K2ZrTe3 in Cmc21 / r2SCAN+rVV10 / formation energy: -1.18 eV/atom
Zn3Rb2SiP4 in C222 / r2SCAN+rVV10 / formation energy: -0.47 eV/atom
ScSeI in Pmmn / r2SCAN+D4 / formation energy: -1.75 eV/atom
NiGe3F6 in P3m1 / r2SCAN+U / formation energy: -1.78 eV/atom
Nd3ZrSb5 in P63/mcm / r²SCAN / formation energy: -1.12 eV/atom
Th5Si4Te3 in R3m / r²SCAN / formation energy: -1.03 eV/atom
Sn2Zn2La in I4/mmm / r²SCAN / formation energy: -0.43 eV/atom
Ni5Te4 in Pmm2 / r²SCAN / formation energy: -0.18 eV/atom
Cs2O in Pnnm / r2SCAN+rVV10 / formation energy: -1.14 eV/atom [expt.: Cs2O (R-3m): formation enthalpy -345.9 kJ/mol (298 K, thermochemical tables)]
Tl2MoO4 in Fddd / r²SCAN / formation energy: -1.66 eV/atom
YNbCo2Ge2Si2 in Pmma / r²SCAN / formation energy: -0.41 eV/atom
PdSCl2 in P-1 / r2SCAN+rVV10 / formation energy: -0.53 eV/atom
BaCaHf2O6 in P42mc / GGA-PBEsol / formation energy: -3.40 eV/atom
ZnNi2Y in Fm-3m / r²SCAN / formation energy: -0.23 eV/atom
Cd3SrGe in I4mm / r²SCAN / formation energy: -0.37 eV/atom
LuSeBr in Pmmn / HSE06+D3 / formation energy: -2.06 eV/atom
LuBaLiSe3 in Cmcm / r2SCAN+rVV10 / formation energy: -2.09 eV/atom
Li7Au2N3 in R-3m / r²SCAN / formation energy: -0.38 eV/atom
Mg2PtCu in Fm-3m / GGA-PBEsol / formation energy: -0.47 eV/atom
CeTiO4 in I41/amd / r2SCAN+rVV10 / formation energy: -3.48 eV/atom
AgI2O5F in Pc / r²SCAN / formation energy: -0.45 eV/atom
CaPd3P in P4/nmm / r²SCAN / formation energy: -0.85 eV/atom
MoPo2Se2 in P-6m2 / r2SCAN+rVV10 / formation energy: -0.32 eV/atom
InGeSbSe4 in R3m / r2SCAN+rVV10 / formation energy: -0.39 eV/atom
NbTiC2 in P6_3/mmc / r²SCAN / formation energy: -0.78 eV/atom
Sn3ZnCuP5 in P1 / r2SCAN+rVV10 / formation energy: -0.17 eV/atom
BiCaO2I in Cmcm / HSE / formation energy: -1.85 eV/atom
Na3VOS3 in R3m / r2SCAN+rVV10 / formation energy: -1.52 eV/atom
ZnRu2Nb in Fm-3m / GGA-PBEsol / formation energy: -0.24 eV/atom
Pt2KGe2 in I4/mmm / GGA-PBE / formation energy: -0.44 eV/atom
BPH4 in Amm2 / r2SCAN+rVV10 / formation energy: -0.17 eV/atom
VThN3 in R3c / r²SCAN / formation energy: -1.49 eV/atom